* TaMnSi2 (Immm): r²SCAN states at the Fermi level per eV per atom of its element (Ta 5d) 0.49, states at the Fermi level per eV per atom of its element (Mn 3d) 0.66, states at the Fermi level per eV per atom of its element (Si 3p) 0.095
* IrZnBi (I4/mmm): r²SCAN plasma frequency 4.64 eV, rms Fermi velocity 6.47 ×10⁵ m/s, resistivity times mean free path 15.4 ×10⁻¹⁶ Ω m², lowest plasma frequency 4.24 eV, highest plasma frequency 4.83 eV, resistivity times mean free path along best axis 14.2 ×10⁻¹⁶ Ω m²
* Ag3 Ni5 (Cmmm): r²SCAN log moment slope with log volume 1.11, hydrostatic bulk modulus 160 GPa
* Au3 Ga1 Sn2 (I4/mmm): r²SCAN field gradient Vzz (Ga) -6.78 ×10²¹ V/m², field gradient's asymmetry (Ga) 0.00, quadrupole coupling size (Ga) 28.0 MHz, highest NQR line (Ga) 14.0 MHz, field gradient Vzz (Sn) -0.63 ×10²¹ V/m², field gradient's asymmetry (Sn) 0.00
* La1 Mg8 Ni4 (I4/mmm): r²SCAN unscreened plasma energy of free electrons 3.29 eV, least unscreened plasma energy over polarisations 2.78 eV, lowest plasmon 12.05 eV, plasmonic quality −ε1/ε2 at 633 nm 0.20, sunlight absorbed by an opaque piece 34 %, daylight through a 10 nm film 23 %
* Br1 Cu1 O2 Sr2 (R-3m): r²SCAN distance to the next valence band 0.05 eV
* Au8 Cu2 Zn3 (Cmmm): r²SCAN states at the Fermi level per eV per atom of its element (Cu 3d) 0.10, states at the Fermi level per eV per atom of its element (Au 5d) 0.057, states at the Fermi level per eV per atom of its element (Zn 3d) 0.005
* Fe1 Hf9 W4 (P6_3/mmc): r²SCAN magnetic moment 0.0 μB per atom
* V2Cr4Ga3N3 (C2/c): r²SCAN nearest neighbours (V–N) 2.00 Å, nearest neighbours (Cr–N) 2.02 Å, nearest neighbours (Cr–Ga) 2.67 Å
* Ag1 Br4 Cd1 (P2/m): r²SCAN+rVV10 formation energy -0.6 eV per atom
* Mg7 Pd1 (R-3m): r²SCAN mean Bader charge (Mg) 0.59 e, mean Bader charge (Pd) -4.14 e
* Br6 La1 Y1 (C2/m): r²SCAN + spin-orbit coupling valence spin splitting 0.00 meV, valence spin splitting coefficient α 0.00 eV Å, conduction spin splitting 0.00 meV, conduction spin splitting coefficient α 0.00 eV Å
* Cu1 Pd2 Zr3 (P4/mmm): r²SCAN unscreened plasma energy of free electrons 4.79 eV, least unscreened plasma energy over polarisations 4.72 eV, lowest plasmon 12.24 eV, plasmonic quality −ε1/ε2 at 633 nm 0.91, sunlight absorbed by an opaque piece 35 %, daylight through a 10 nm film 45 %
* β-FeSi2: r²SCAN volume 12 Å³ per atom; vs experimental value: volume = 12.54 Å³/atom (diffraction)
* Cr1 Li1 O7 V2 (C2): r²SCAN+U hole mass (at 19° from c) 2.5 m_e, hole mass (along b) 4.8 m_e, hole mass (at 19° from the normal to the bc plane) 5.0 m_e
* NaAmMo2O8 (I-4): r²SCAN shifted to the HSE06 gap onset of direct absorption at 1 per μm 3.47 eV, calculated onset above band gap 0.07 eV, onset of direct absorption at 10 per μm 3.57 eV, direct absorption at 589 nm 0.00 per μm, efficiency of an ideal solar cell 0.5 μm thick by direct absorption 0.8 %
* S1 Sc4 Si1 Te2 (P2/m): r²SCAN (remark: metallic, and in good metals electrons carry most of the heat) bulk over shear modulus 1.50, longitudinal sound speed 5.62 km/s, transverse sound speed 3.34 km/s, mean sound speed 3.70 km/s, Debye temperature 392 K, minimum lattice thermal conductivity 0.87 W/(m K)
* O2 Zr3 (R-3c): r²SCAN interband ε2 (0.5 eV) 28, interband ε2 (0.75 eV) 28, interband ε2 (1 eV) 37, interband ε2 (1.25 eV) 33, interband ε2 (1.5 eV) 28, interband ε2 (2 eV) 18
* LiPb2GaCl6 (R3): r²SCAN+rVV10 shifted to the HSE06 gap refractive index at long wavelengths 2.02, electronic permittivity 4.08, refractive index at 589 nm 2.10, birefringence at long wavelengths 0.022, birefringence at 589 nm 0.022, Abbe number 18
* Ag5(PO4)F2 (Amm2): r²SCAN energy above hull 22 meV/atom, cohesive energy 3.76 eV/atom, density 6.71 g/cm³
* RbCrUO6(OH)·H2O (P2_1/c): r²SCAN shifted to the HSE06 gap refractive index at 589 nm (at 29° from a) 1.89, refractive index at 589 nm (at 52° from c) 1.90, refractive index at 589 nm (along b) 1.91
* AgSb(SO4)2 (R-3): r²SCAN electrons per atom (filled shells, Ag 4d) 10, band centre from the valence band top (filled shells, Ag 4d) -0.96 eV, electrons per atom (filled shells, Sb 5s) 1.9, band centre from the valence band top (filled shells, Sb 5s) -6.20 eV, electrons per atom (filled shells, Sb 5p) 1.2, band centre from the valence band top (filled shells, Sb 5p) -6.09 eV
* Pd1 Ru1 Si2 Y1 (I-4m2): r²SCAN nearest neighbours (Pd–Si) 2.41 Å, nearest neighbours (Ru–Si) 2.41 Å, nearest neighbours (Y–Si) 3.12 Å
* Ag2 Mg1 Sr2 (C2/m): r²SCAN electrons per atom (filled shells, Ag 4d) 9.9, band centre from the Fermi level (filled shells, Ag 4d) -5.10 eV
* Ba2Pt6AlSi (R-3m): r²SCAN field gradient Vzz (Ba) -7.65 ×10²¹ V/m², field gradient's asymmetry (Ba) 0.00, quadrupole coupling size (Ba) 43.7 MHz, highest NQR line (Ba) 21.8 MHz, field gradient Vzz (Al) -4.63 ×10²¹ V/m², field gradient's asymmetry (Al) 0.00
* C10H10N2S6Zn (C2/c): r²SCAN + spin-orbit coupling valence spin splitting 0.00 meV, valence spin splitting coefficient α 0.00 eV Å, conduction spin splitting 0.00 meV, conduction spin splitting coefficient α 0.00 eV Å
* C7H12N2O6 (P2_1): r²SCAN+rVV10 volume 9 Å³ per atom
* Cl6 K1 Li1 Sn1 (P-31c): r²SCAN+rVV10 shifted to the HSE06 gap onset of direct absorption at 1 per μm 4.60 eV, calculated onset above band gap 0.09 eV, onset of direct absorption at 10 per μm 4.74 eV, direct absorption at 589 nm 0.00 per μm, efficiency of an ideal solar cell 0.5 μm thick by direct absorption 0.0 %
* B3 Mo1 Y1 (P2_1/m): r²SCAN mean interband ε2 from 800 to 2500 nm 33
* La4 Ni1 Rh3 (Pmm2): r²SCAN electrons per atom (filled shells, La 5d) 2.2, band centre from the Fermi level (filled shells, La 5d) -2.19 eV, electrons per atom (filled shells, La 4f) 0.2, band centre from the Fermi level (filled shells, La 4f) -1.80 eV, electrons per atom (filled shells, Ni 3d) 8.9, band centre from the Fermi level (filled shells, Ni 3d) -1.65 eV
* NaAuBr4·2H2O (Pnma): r²SCAN r2SCAN gap without the coupling 1.13 eV
* B2 Ba1 Mn1 O6 (R-3): r²SCAN+U magnetic moment 0.0 μB per atom